DFT results

Au2Ga4Sc3 (space group #12); PET-MAD-S 1.6 (machine-learned potential); Hill-averaged shear modulus GH 51.93 GPa; VRH-averaged elastic modulus E 131.4 GPa; Voigt-Reuss-Hill Poisson ratio ν_VRH 0.265; vL (polycrystal) 4.464 km/s; transverse sound velocity vt of the polycrystalline aggregate 2.524 km/s; Debye temperature from elastic wave velocities 317.2 K
ordered Cd0.25Zn0.25Hg0.5S0.25Te0.75 (space group #38); MACE-MPA-0 (machine-learned potential); Hill-averaged shear modulus GH 14.77 GPa; VRH-averaged elastic modulus E 39.33 GPa; highest Γ-point phonon frequency of the simulation cell 208.4 cm-1; mixing energy relative to CdHg3STe3 and CdZn3STe3 in the Amm2 structure 6.741 meV atom⁻¹; Voigt-Reuss-Hill Poisson ratio ν_VRH 0.332; vL (polycrystal) 3.034 km/s
GeTe (space group P21); r²SCAN+D3(BJ); Hill-averaged shear modulus GH 15.54 GPa; VRH-averaged elastic modulus E 38.65 GPa; Voigt-Reuss-Hill Poisson ratio ν_VRH 0.244 [measured: GeTe (R3m): shear modulus 20 GPa (resonant ultrasound spectroscopy at room temperature); GeTe (rhombohedral, R3m): Young's modulus 58.5 GPa (ceramic, 300 K, derived from ultrasonic sound velocities), Poisson's ratio 0.25 (ceramic, 300 K, derived from ultrasonic sound velocities)]
Ca2NSbSr (space group #123); vdW-DF2; Hill-averaged shear modulus GH 41.35 GPa; VRH-averaged elastic modulus E 97.59 GPa; elastic constant C11 105.9 GPa; elastic constant C12 31.27 GPa; elastic constant C13 19.60 GPa; elastic constant C33 105.4 GPa
Al2AsSb (space group Pmc21); PET-MAD-S 1.6 (machine-learned potential); Hill-averaged shear modulus GH 32.90 GPa; VRH-averaged elastic modulus E 83.24 GPa; Voigt-Reuss-Hill Poisson ratio ν_VRH 0.265; empirically estimated Vickers hardness 4.967 GPa; vL (polycrystal) 5.084 km/s; transverse sound velocity vt of the polycrystalline aggregate 2.874 km/s
CoCu2Ni3 (space group #156); PET-OMat-S (machine-learned potential); Hill-averaged shear modulus GH 79.09 GPa; VRH-averaged elastic modulus E 207.0 GPa; elastic constant C11 319.0 GPa; elastic constant C12 125.5 GPa; elastic constant C13 101.1 GPa; elastic constant C33 329.7 GPa
GaHf3N2 (space group #194); MACE-MPA-0 (machine-learned potential); Hill-averaged shear modulus GH 94.95 GPa; VRH-averaged elastic modulus E 240.8 GPa; elastic constant C11 300.1 GPa; elastic constant C12 107.6 GPa; elastic constant C13 123.8 GPa; elastic constant C33 251.1 GPa
ordered BeZn0.5Cd0.5S0.5Te1.5 (space group #5); MACE-MPA-0 (machine-learned potential); Hill-averaged shear modulus GH 22.62 GPa; VRH-averaged elastic modulus E 59.51 GPa; highest Γ-point phonon frequency of the simulation cell 511.4 cm-1; mixing energy relative to Be2Cd2STe3 and Be2Zn2STe3 in the Pmm2 structure 4.820 meV atom⁻¹; Voigt-Reuss-Hill Poisson ratio ν_VRH 0.315; vL (polycrystal) 4.090 km/s
CaPbTe2 (space group #123); r2SCAN meta-GGA; Hill-averaged shear modulus GH 24.54 GPa; VRH-averaged elastic modulus E 61.36 GPa; elastic constant C11 73.24 GPa; elastic constant C12 38.78 GPa; elastic constant C13 10.54 GPa; elastic constant C33 101.9 GPa
Ti2VSi6 (space group C222); SevenNet-0 (machine-learned potential); Hill-averaged shear modulus GH 58.88 GPa; VRH-averaged elastic modulus E 157.3 GPa; Voigt-Reuss-Hill Poisson ratio ν_VRH 0.336; vL (polycrystal) 7.483 km/s; transverse sound velocity vt of the polycrystalline aggregate 3.719 km/s; Debye temperature from elastic wave velocities 519.8 K
CaH6RuSr (space group #216); WC; Hill-averaged shear modulus GH 36.77 GPa; VRH-averaged elastic modulus E 90.32 GPa; highest Γ-point phonon frequency of the simulation cell 1789 cm-1; mixing energy relative to Sr2RuH6 and Ca2RuH6 in the Fm-3m structure 11.21 meV atom⁻¹; Voigt-Reuss-Hill Poisson ratio ν_VRH 0.228; vL (polycrystal) 5.159 km/s
ordered Ag2HfS2Te0.5Se0.5 (space group #8); PET-OMAD-S (machine-learned potential); Hill-averaged shear modulus GH 16.10 GPa; VRH-averaged elastic modulus E 42.19 GPa; highest Γ-point phonon frequency of the simulation cell 336.5 cm-1; mixing energy relative to Ag2HfS2Se and Ag2HfS2Te in the C2/m structure 8.541 meV atom⁻¹; Voigt-Reuss-Hill Poisson ratio ν_VRH 0.310; vL (polycrystal) 2.958 km/s
CsRbCd2OSe2 (space group P-1); SevenNet-0 (machine-learned potential); Hill-averaged shear modulus GH 9.20 GPa; VRH-averaged elastic modulus E 23.93 GPa; highest Γ-point phonon frequency of the simulation cell 473.4 cm-1; mixing energy relative to Cs2Cd2OSe2 and Rb2Cd2OSe2 in the C2/m structure 1.379 meV atom⁻¹; Voigt-Reuss-Hill Poisson ratio ν_VRH 0.300; vL (polycrystal) 2.582 km/s
Ca4MgAu (space group F-43m); MACE-MPA-0 (machine-learned potential); Hill-averaged shear modulus GH 13.04 GPa; VRH-averaged elastic modulus E 33.73 GPa; elastic constant C11 48.44 GPa; elastic constant C12 16.57 GPa; elastic constant C44 11.40 GPa; Voigt-Reuss-Hill Poisson ratio ν_VRH 0.293
Sc3Hf3MnSe2 (space group P-62m); MACE-MPA-0 (machine-learned potential) (remark: doubtful: it relaxed to a cell whose proportions differ from the given one's by over 8%); Hill-averaged shear modulus GH 40.01 GPa; VRH-averaged elastic modulus E 104.5 GPa; elastic constant C11 130.6 GPa; elastic constant C12 66.66 GPa; elastic constant C13 71.01 GPa; elastic constant C33 128.6 GPa
AtBr3 (space group #36); HSE06+D3(BJ) (remark: doubtful: it relaxed to a cell whose proportions differ from the given one's by over 8%); Hill-averaged shear modulus GH 4.15 GPa; VRH-averaged elastic modulus E 10.98 GPa; Voigt-Reuss-Hill Poisson ratio ν_VRH 0.322
Ta2W2Mo (space group R-3m); MACE-MPA-0 (machine-learned potential); Hill-averaged shear modulus GH 103.1 GPa; VRH-averaged elastic modulus E 277.4 GPa; elastic constant C11 424.5 GPa; elastic constant C12 222.5 GPa; elastic constant C13 240.5 GPa; elastic constant C33 442.7 GPa
ordered Ba0.25Sr0.75Se0.75Te0.25 (space group #47); MACE-MPA-0 (machine-learned potential); Hill-averaged shear modulus GH 23.66 GPa; VRH-averaged elastic modulus E 58.59 GPa; highest Γ-point phonon frequency of the simulation cell 145.3 cm-1; mixing energy relative to Ba4Se3Te and Sr4Se3Te in the Pmmm structure 5.301 meV atom⁻¹; Voigt-Reuss-Hill Poisson ratio ν_VRH 0.238; vL (polycrystal) 3.867 km/s
AgAu3Ta6 (space group #38); EAM (force field) (remark: doubtful: it relaxed to a cell whose proportions differ from the given one's by over 8%); Hill-averaged shear modulus GH 44.41 GPa; VRH-averaged elastic modulus E 121.5 GPa; highest Γ-point phonon frequency of the simulation cell 160.3 cm-1; mixing energy relative to Ta3Ag2 and Ta3Au2 in the I4/mmm structure -5.822 meV atom⁻¹; Voigt-Reuss-Hill Poisson ratio ν_VRH 0.368; vL (polycrystal) 3.612 km/s
ordered BaZnSe0.5S1.5 (space group #6); MACE-MPA-0 (machine-learned potential); Hill-averaged shear modulus GH 10.57 GPa; VRH-averaged elastic modulus E 27.26 GPa; highest Γ-point phonon frequency of the simulation cell 263.8 cm-1; mixing energy relative to BaZnSe2 and BaZnS2 in the P42/m structure 0.903 meV atom⁻¹; Voigt-Reuss-Hill Poisson ratio ν_VRH 0.290; vL (polycrystal) 3.180 km/s
W2Co3Pt4 (space group C2/m); PET-OMat-S (machine-learned potential); Hill-averaged shear modulus GH 109.5 GPa; VRH-averaged elastic modulus E 285.5 GPa; Voigt-Reuss-Hill Poisson ratio ν_VRH 0.304; vL (polycrystal) 4.715 km/s; transverse sound velocity vt of the polycrystalline aggregate 2.503 km/s; Debye temperature from elastic wave velocities 345.6 K
AlCaCu (space group #139); MACE-MPA-0 (machine-learned potential); Hill-averaged shear modulus GH 27.36 GPa; VRH-averaged elastic modulus E 69.04 GPa; elastic constant C11 89.69 GPa; elastic constant C12 23.97 GPa; elastic constant C13 34.95 GPa; elastic constant C33 68.26 GPa
TlSe-type In0.5Ga0.5Te (space group #140); DFT (PBEsol); Hill-averaged shear modulus GH 19.44 GPa; VRH-averaged elastic modulus E 48.09 GPa; elastic constant C11 47.07 GPa; elastic constant C12 16.60 GPa; elastic constant C13 19.81 GPa; elastic constant C33 74.58 GPa
Cu2Ga2MgSc (space group #164); PET-OMat-S (machine-learned potential); Hill-averaged shear modulus GH 44.86 GPa; VRH-averaged elastic modulus E 112.8 GPa; elastic constant C11 174.8 GPa; elastic constant C12 54.64 GPa; elastic constant C13 37.51 GPa; elastic constant C33 109.6 GPa
Ga4SSb2Sn (space group #42); DFT (PBEsol); Hill-averaged shear modulus GH 26.23 GPa; VRH-averaged elastic modulus E 66.55 GPa; highest Γ-point phonon frequency of the simulation cell 246.5 cm-1; Voigt-Reuss-Hill Poisson ratio ν_VRH 0.269; vL (polycrystal) 3.979 km/s; transverse sound velocity vt of the polycrystalline aggregate 2.238 km/s
Pd2Au3In (space group Fddd); MACE-MPA-0 (machine-learned potential); Hill-averaged shear modulus GH 28.56 GPa; VRH-averaged elastic modulus E 79.67 GPa; Voigt-Reuss-Hill Poisson ratio ν_VRH 0.395
ordered In0.25Al0.625Ga0.125Te0.25Se0.25S0.5 (space group #8); PET-OMAD-S+D3(BJ) (machine-learned potential); Hill-averaged shear modulus GH 16.52 GPa; VRH-averaged elastic modulus E 43.10 GPa; highest Γ-point phonon frequency of the simulation cell 446.0 cm-1; mixing energy relative to In2Al5GaTe4S4 and In2Al5GaSe4S4 in the Cm structure 1.436 meV atom⁻¹; Voigt-Reuss-Hill Poisson ratio ν_VRH 0.304
La2Mo2C3 (space group C2/m); PET-MAD-S 1.6 (machine-learned potential); Hill-averaged shear modulus GH 57.46 GPa; VRH-averaged elastic modulus E 146.8 GPa; Voigt-Reuss-Hill Poisson ratio ν_VRH 0.277; vL (polycrystal) 5.074 km/s; transverse sound velocity vt of the polycrystalline aggregate 2.817 km/s; Debye temperature from elastic wave velocities 366.4 K
MgRhY (space group #62); SevenNet-0 (machine-learned potential); Hill-averaged shear modulus GH 13.76 GPa; VRH-averaged elastic modulus E 38.99 GPa; Voigt-Reuss-Hill Poisson ratio ν_VRH 0.417; vL (polycrystal) 4.119 km/s; transverse sound velocity vt of the polycrystalline aggregate 1.553 km/s; Debye temperature from elastic wave velocities 190.2 K
Ni4Si4Ti2Zr (space group #71); r2SCAN meta-GGA; Hill-averaged shear modulus GH 116.4 GPa; VRH-averaged elastic modulus E 289.1 GPa; Voigt-Reuss-Hill Poisson ratio ν_VRH 0.242; vL (polycrystal) 7.472 km/s; transverse sound velocity vt of the polycrystalline aggregate 4.362 km/s; Debye temperature from elastic wave velocities 609.8 K
AuGa3Pd4Sr2 (space group #115); PET-MAD-S 1.6 (machine-learned potential); Hill-averaged shear modulus GH 16.87 GPa; VRH-averaged elastic modulus E 47.50 GPa; elastic constant C11 113.2 GPa; elastic constant C12 53.71 GPa; elastic constant C13 84.13 GPa; elastic constant C33 121.6 GPa
BaSn3 (space group I4/mmm); MACE-MPA-0 (machine-learned potential); Hill-averaged shear modulus GH 16.73 GPa; VRH-averaged elastic modulus E 43.23 GPa; elastic constant C11 62.18 GPa; elastic constant C12 15.18 GPa; elastic constant C13 24.72 GPa; elastic constant C33 58.58 GPa